Task: estimate the r2SCAN result for PbCd5Te6 in R3.
Answer: wavenumber of the lowest-lying optical phonon at the Brillouin zone centre (negative if imaginary) 24.96 1/cm

Q: What does HSE06 give for AuCu in I41/amd?
A: The atomic volume is 15 Å³/atom.
As measured, AuCu (P4/mmm) has a volume of 14.39 Å³/atom (diffraction).

Task: estimate the HSE06 result for Br6CdSn in R-3.
Answer: calculated energy band gap 2.0 eV

Task: estimate the r2SCAN result for MgS4Se2Zn5 in P3m1.
Answer: atomic volume 21 Å³/atom

Q: What does HSE06+D3 give for BTe in Fmm2?
A: The ρ is 5.506 g/cm^3, the nearest-neighbor distance averaged over all atoms is 1.998 angstrom, the lattice parameter along the a axis is 3.528 angstrom, the length of lattice vector b is 15.50 angstrom, the unit cell dimension c is 6.106 angstrom and the mean Te-site bond distance (CN = 3) is 2.286 angstrom.

Q: What does GFN1-xTB (tight binding) give for Al2As3Ga in C222?
A: The wavenumber of the lowest-lying optical phonon at the Brillouin zone centre (negative if imaginary) is 55.68 1/cm.

Q: What does SevenNet-0 (machine-learned potential) give for AsMg2Ni3 in R-3m?
A: The ΔH_f is -0.4 eV atom⁻¹.

Q: What does HSE06 give for YInO3 in Pnma?
A: The calculated energy band gap is 4.3 eV.
Experiment gives YInO3 (P63cm) a band gap of 3.8 eV (powder, diffuse reflectance edge).

Task: estimate the PBEsol result for C3Ge2Zr in Imm2.
Answer: bulk elastic modulus 161 GPa

Q: What does MACE-MPA-0 (machine-learned potential) give for TiMo3Si2C6 in P3m1 (+1.5% uniaxial strain along [0001]) (remark: without LO-TO splitting)?
A: The highest phonon wavenumber at q = 0 (without LO–TO splitting) is 651 1/cm.

Task: estimate the PBEsol result for H6IrKPb in F-43m.
Answer: C11 63.29 GPa, C12 27.41 GPa and C44 -4.50 GPa

Q: What does r2SCAN give for AgAsLiNa in F-43m?
A: The ΔH_f is -0.4 eV atom⁻¹.